DFT results

WMo2VS8 (space group Imm2) (+0.75% shear strain between [001] and [010]) was studied in PBE+D3(BJ), where its computed band gap equals 0.00 eV.
ScGaO3 (space group P63/mmc) (+2% biaxial strain in the (0001) plane) was studied in GLLB-SC, where its directionally averaged hole effective mass (harmonic mean) equals 1.307 mₑ.
Within DFT-PBE, B2 NiAl (space group Pm-3m) (at 4 GPa) is found to have a density of electronic states g(E) within roughly 0.2 eV on either side of the Fermi level of 0.401 states/eV per atom and a mean Fermi speed of 7.497 10⁵ m/s.
Ga2Te3 (space group #166) was studied in DFT (LDA), where its density of electronic states g(E) within roughly 0.2 eV on either side of the Fermi level equals 0.368 states/eV per atom.
Within DFT-r2SCAN, ordered CdS0.5Se0.5 (space group #24) (biaxially strained by -2% in the (001) plane) is found to have an effective mass of electrons of 0.12 mₑ.
hexagonal La2O2S (biaxially strained by +1.5% in the (0001) plane) was studied in PBE0, where its computed band gap equals 4.93 eV.
MgZn3S2Se2 (space group P3m1) was studied in PBE+D3(BJ) (remark: doubtful: it includes the strain energy of another functional's geometry), where its ΔEf equals -0.91 eV per atom.
LaO3Y (space group #156) (pressurized to 5 GPa) was studied in GW (G0W0 from PBE), where its computed band gap equals 5.69 eV.
Within revPBE, Ge2NaO6Y (space group #123) (pressurized to 16 GPa) is found to have a directionally averaged hole effective mass (harmonic mean) of 1.652 mₑ.
Within CHGNet 0.3.0+D3(BJ) (machine-learned potential), B3InP4 (space group #215) (+2.4% [111] uniaxial strain) is found to have a strain energy per atom of 2.163 meV/atom and a σ (uniaxial, tension positive) of 2.184 GPa.
Within GFN1-xTB (tight binding), Mo2NbSe8W (space group #187) (+0.75% [1-100] uniaxial strain) (remark: doubtful: it relaxed to a cell whose proportions differ from the given one's by over 8%) is found to have a density of electronic states g(E) within roughly 0.4 eV on either side of the Fermi level of 0.335 states/eV per atom, a strain energy per atom of 0.446 meV/atom and a σ (uniaxial, tension positive) of 0.920 GPa.
Within DFT-r2SCAN, AgAlCu2 (space group #10) is found to have a density of electronic states g(E) within roughly 0.2 eV on either side of the Fermi level of 0.279 states/eV per atom and a mean Fermi speed of 9.464 10⁵ m/s.
Within B3LYP, RbF (space group F-43m) is found to have a computed band gap of 6.73 eV. In the lab, RbF (phase not stated) shows a band gap of 10.3 eV (single crystal, direct).
Within PET-OMat-S (machine-learned potential), delafossite AgN2Ta (remark: without LO-TO splitting) is found to have an ω_max(Γ) of 706 cm-1.
Within HSE06@PBE, ordered Mg0.5Zn0.5O (space group #156) (ε = -3% along [0001], all other strain components zero) is found to have a computed band gap of 3.71 eV. Measurements on Mg0.5Zn0.5O (alloy, P63mc) find a band gap of 4.5 eV (film).
MoReS8Sn2 (space group #156) (biaxially strained by +3% in the (0001) plane) was studied in DFT (LDA), where its computed band gap equals 0.00 eV.
Co2PtSi6 (space group #164) was studied in DFT-PBEsol, where its density of electronic states g(E) within roughly 0.2 eV on either side of the Fermi level equals 0.241 states/eV per atom.
Within DFT-PBEsol, ordered Sn0.5Ge0.25Si0.25O2 (space group #35) (biaxially strained by -3.6% in the (010) plane) is found to have an atomic volume of 9.7 Å³ per atom.
GaVC2 (space group P63mc) was studied in SevenNet-l3i5 (machine-learned potential), where its ΔEf equals 0.37 eV per atom.
Within DFT (LDA), Ge2Si (space group #156) is found to have a bulk modulus B of 82 GPa.
Within DFT-PBEsol, Ga2Sr (space group #191) (-4.5% [1-100] uniaxial strain) (remark: without LO-TO splitting) is found to have an ω_max(Γ) of 251 cm-1.
Within DFT-PBE, Co4GaGe3 (space group #26) (pressurized to 1.5 GPa) is found to have a lattice constant a of 3.787 Å, a lattice constant b of 11.20 Å, a lattice constant c of 4.964 Å, a ρ of 8.254 g cm⁻³, an avg. NN distance rNN of 2.388 Å and a shortest Ga nearest-neighbour distance of 2.401 Å.
ordered GaTe0.5Se0.25S0.25 (space group #156) was studied in PET-MAD-S 1.6+D3(BJ) (machine-learned potential), where its VRH shear modulus G equals 19.29 GPa, its isotropic Young's modulus in the Voigt–Reuss–Hill (VRH) scheme equals 47.62 GPa, its C11 equals 86.43 GPa, its C12 equals 22.60 GPa, its C13 equals 10.13 GPa and its C33 equals 36.96 GPa.
Within MACE-MPA-0 (machine-learned potential), AgAuCl6CsRb (space group #216) is found to have a ΔEf of -1.14 eV per atom.
Cu3Au-type HfIr3 was studied in vdW-DF-cx, where its bulk modulus B equals 306 GPa. In experiments on it, the bulk modulus is 297.9 GPa (sound velocity).
Within DFT (LDA), GeSiCSn (space group Pmm2) is found to have a computed band gap of 0.00 eV.
Within PW91, CsVMo2O8 (space group P-3m1) (at 4 GPa) is found to have a computed band gap of 0.00 eV.
AgCuIn4 (space group #97) was studied in DFT-r2SCAN, where its density of electronic states g(E) within roughly 0.2 eV on either side of the Fermi level equals 0.371 states/eV per atom.
BiLi7O6 (space group #146) was studied in HSEsol, where its computed band gap equals 3.37 eV.
Within DFT-PBE, LaLuO6Sc2 (space group #164) is found to have a computed band gap of 3.11 eV.
Within DFT-PBEsol, GeO8Zr3 (space group #47) is found to have an effective mass of electrons of 0.36 mₑ.
CsI3Pb (space group #221) was studied in DFT-PBEsol, where its ρ equals 4.929 g cm⁻³, its avg. NN distance rNN equals 3.378 Å, its lattice constant a equals 6.239 Å and its mean bond length between the I site and its 2 nearest neighbours equals 3.119 Å. As measured, it has a = 6.289 Å (cubic perovskite).